{"compound": "InAl2P3", "space_group": "No. 156", "method": "DFT (r2SCAN)", "volume per atom [Å³ per atom]": 22}
{"compound": "ordered GaSe0.5S0.5", "space_group": "No. 160", "system": "sheet, 3-layer", "method": "PBE+D3(BJ)", "remark": "doubtful", "conduction band minimum below the vacuum level [eV]": 3.8}
{"compound": "CdI2-type magnesium dibromide", "system": "sheet, 1 ML", "method": "hybrid DFT (HSE06)", "computed smallest valence-to-conduction band gap at the same k-point [eV]": 6.061, "measured": "bulk MgBr2 (P-3m1): band gap = 8.2 eV"}
{"compound": "YIrC2", "space_group": "No. 38", "method": "optB88-vdW", "DOS within ~0.2 eV of EF [states/eV per atom]": 0.239, "avg. Fermi velocity vF [10⁵ m/s]": 4.112}
{"compound": "Mn3Fe4", "space_group": "No. 166", "system": "Co on the Fe site (next to 1 Fe and 7 Mn), 25% Co doping", "method": "DFT-PBEsol", "lattice parameter along the a axis [Å]": 3.933, "c [Å]": 16.82, "mean dopant-site bond length (CN = 8) [Å]": 2.412, "relative change in volume per atom [%]": 0.513}
{"compound": "Pt2CuAl", "space_group": "P4/mmm", "system": "neutral Pt vacancy, 32-atom cell", "method": "DFT-PBEsol", "DOS within ~0.4 eV of EF [states/eV per atom]": 0.229}
{"compound": "beta-Ga2O3", "space_group": "C2/m", "method": "PBE0@PBE", "computed smallest valence-to-conduction band gap at the same k-point [eV]": 4.410, "measured": "smallest direct gap = 4.9 eV (β, ARPES)"}
{"compound": "CsRbLu2Se4", "space_group": "C2/m", "method": "PET-OMat-S (machine-learned potential)", "volume per atom [Å³ per atom]": 31}
{"compound": "ordered MgSn0.5Si0.5N2", "space_group": "No. 82", "system": "neutral interstitial N, cell size N_atoms = 32", "method": "DFT (r2SCAN)", "net spin magnetisation per cell [μ_B]": 1, "maximum spin magnetic moment on a single atom [μ_B]": 0.417}
{"compound": "Na3Cl2Br", "space_group": "No. 187", "system": "neutral interstitial Cu atom, cell size N_atoms = 24", "method": "DFT-PBEsol", "computed largest energy gap near the Fermi level [eV]": 2.316, "computed electronic gap between occupied and empty levels [eV]": 0.000}
{"compound": "tungsten dioxydifluoride", "space_group": "No. 63", "system": "sheet, 2-layer", "method": "rev-vdW-DF2", "average distance from each atom to its closest neighbor [Å]": 1.822, "thickness t measured between outermost atomic centres [Å]": 8.085, "avg. interlayer spacing [Å]": 4.396}
{"compound": "ordered Ga0.6Al0.4As0.2Sb0.8", "space_group": "No. 8", "system": "neutral missing Sb atom (site 3 of 4), cell size N_atoms = 30", "method": "DFT (r2SCAN)", "remark": "doubtful", "DOS within ~0.4 eV of EF [states/eV per atom]": 0.125}
{"compound": "Co3Ag", "space_group": "No. 221", "method": "DFT-PBEsol", "E_form [eV/atom]": 0.4}
{"compound": "ordered Sc0.6In0.4N", "space_group": "No. 166", "method": "DFT (r2SCAN)", "volume per atom [Å³ per atom]": 12}
{"compound": "Cu3Au-type VIr3", "method": "DFT (r2SCAN)", "volume per atom [Å³ per atom]": 14, "measured": "volume = 13.85 Å³/atom (diffraction)"}
{"compound": "ordered LiCuSe0.5Te0.5", "space_group": "No. 99", "system": "neutral Te antisite on the Se site, 24-atom simulation cell, with respect to the elemental phases", "method": "rSCAN", "ΔEf [eV]": 0.5}
{"compound": "chalcopyrite silver selenogallate(110) surface", "space_group": "No. 122", "system": "6.4 Å thick film", "method": "DFT-PBEsol", "ionization potential [eV]": 5.7}
{"compound": "lead monoselenide", "system": "(001) film, thickness of about 9 Å, with substitution of the outermost Pb by Ge", "method": "DFT-PBEsol", "conduction band minimum below the vacuum level [eV]": 4.7}
{"compound": "beta-diplatinum silicide(10-10) surface", "system": "22.5 Å thick film", "method": "DFT (r2SCAN)", "work function Φ [eV]": 5.2, "measured": "Pt2Si (I4/mmm): work function = 5.6 eV (approximate mid-value of reported values)"}
{"compound": "CaZn2Sb2(11-20) surface", "space_group": "No. 164", "system": "6.7 Å thick film", "method": "DFT-PBE", "ionization potential [eV]": 4.1}
{"compound": "zinc blende magnesium selenide(110) surface", "space_group": "No. 216", "system": "8.4 Å thick film", "method": "DFT (r2SCAN)", "average distance from each atom to its closest neighbor [Å]": 2.511, "slab thickness between the outermost nuclei [Å]": 6.586, "min. internuclear distance [Å]": 2.490}
{"compound": "aluminum(III) oxide", "space_group": "No. 148", "system": "P on the O site, site fraction 1/24", "method": "DFT (r2SCAN)", "lattice parameter along the a axis [Å]": 4.866, "c [Å]": 13.64, "mean dopant-site bond length (CN = 4) [Å]": 2.294, "relative change in volume per atom [%]": 4.497}
{"compound": "CoTe2", "space_group": "P-3m1", "system": "sheet, 4 layers", "method": "rev-vdW-DF2", "average distance from each atom to its closest neighbor [Å]": 2.539, "thickness t measured between outermost atomic centres [Å]": 19.34, "avg. interlayer spacing [Å]": 5.535}
{"compound": "M'-type yttrium orthotantalate(010) surface", "system": "5.5 Å thick film", "method": "DFT-PBEsol", "remark": "doubtful: it includes the strain energy of another functional's geometry", "surface energy γ [J/m2]": 0.8}